Simulation summary

We ran HSE06 on Cu<sub>2</sub>OF<sub>2</sub> in C2/c and found that its computed direct band gap is 3.98 eV, its ρ is 5.29 g/cm3 and its formation energy with respect to competing phases is -12 meV per atom. When NOPF<sub>6</sub> in P1 is calculated with the Bethe-Salpeter equation for an X-ray absorption spectrum (on r2SCAN's bands), the X-ray absorption cross section at the first maximum of the oxygen K edge from the Bethe–Salpeter equation is 9.91 Mb. When Co2V2O7 in P21/c is calculated with r2SCAN+U, the ρ is 4.28 g/cm3 and the formation energy with respect to competing phases is -8 meV per atom. We ran r2SCAN on MgSnP2 in I-42d and found that its ρ is 3.40 g/cm3, its formation energy with respect to competing phases is -10 meV per atom and its cohesive energy is 3.35 eV per atom. When the (10-11) surface of CrTc2C2 in P63/mmc (no spin) is calculated with PBEsol, the surface energy γ is 3.46 J m-2. We ran r2SCAN on Zr<sub>3</sub>Li<sub>2</sub>N<sub>4</sub> in R-3m (spin-orbit: if heavy) and found that its r2SCAN square-wire resistivity ρ (w = 8 nm, T = 300 K, any SOC correction included) is 68.8 uOhm cm. We ran r2SCAN on 9R-BaRuO3 in R-3m and found that its E<sub>form</sub> is -2.04 eV per atom. We ran r2SCANh on Mo<sub>2</sub>MgO<sub>4</sub> in Fd-3m and found that its net magnetic moment μ is 0.00 μB per atom. We ran r2SCAN+rVV10 on Rh<sub>3</sub>Ti<sub>3</sub>SiP<sub>2</sub> in P-62m and found that its bulk modulus is 221 GPa. When KGa3Al2SnP6 in P63mc is calculated with HSE06, the net magnetic moment μ is 0.00 μB per atom. We ran r2SCAN on In<sub>8</sub>PbO<sub>8</sub> in Fm-3m and found that its average volume per atom is 18.0 Å3/atom. When NiCd<sub>2</sub>O<sub>4</sub> in C2/m (temperature: 600, bands: hse06, carriers: holes, doping: 19) is calculated with AMSET without the carriers' screening of phonons (r2SCAN's bands fitted to HSE06's, with spin-orbit coupling), the Seebeck coefficient calculated with AMSET at 600 K and a hole concentration of 10¹⁹ cm⁻³ is 515 μV K⁻¹, the p-type PF_max (AMSET, 600 K) is 2.1 μW/(cm K²), the maximum p-type power factor along the best axis at 600 K from AMSET is 5.3 μW/(cm K²), the best-to-worst-axis S²σ ratio at 600 K from AMSET, at the hole concentration that maximises the best-axis S²σ is 29.6 and the peak p-type ZT at 600 K with an assumed lattice thermal conductivity is 0.12. When the (0001) surface of PtAu4H in R-3m is calculated with r2SCAN+D4, the work function φ is 5.29 eV. When ordered Cs<sub>1.5</sub>Rb<sub>0.5</sub>PbSi in P-42c is calculated with Boltzmann equation in r2SCAN, the off-diagonal fraction κ<sub>OD</sub>/κ<sub>L</sub> at 300 K (BTE, r2SCAN) is 63.07 %, the ratio of maximum to minimum directional lattice thermal conductivity at 300 K from the Boltzmann transport equation with the r2SCAN functional is 1.08, the lowest directional κ<sub>L</sub> at 300 K (r2SCAN, phonon BTE) is 0.15 W/mK, the mean relative spectral width of the phonon modes at 300 K from Boltzmann transport theory at the r²SCAN level is 7.83 % and the average lattice thermal conductivity at 300 K (r2SCAN) is 0.16 W/mK. We ran r2SCAN on L10 NiCo and found that its maximum atomic magnetic moment μ<sub>max</sub> is 2.00 μB, its saturation magnetization is 1.42 T, its absolute spin polarisation at the Fermi level is 57 % and its lowest energy among non-FM spin configurations, referenced to FM is 121 meV per magnetic atom. In the lab, NiCo (alloy, Fm-3m) shows an ordered moment of 1.8 μB (for Co, neutron diffuse scattering) and a saturation moment per atom of 1.235 μB (magnetic induction). When CdCs<sub>2</sub>GeS<sub>4</sub> in Pca2<sub>1</sub> is calculated with r2SCAN+rVV10, the average volume per atom is 29.6 Å3/atom.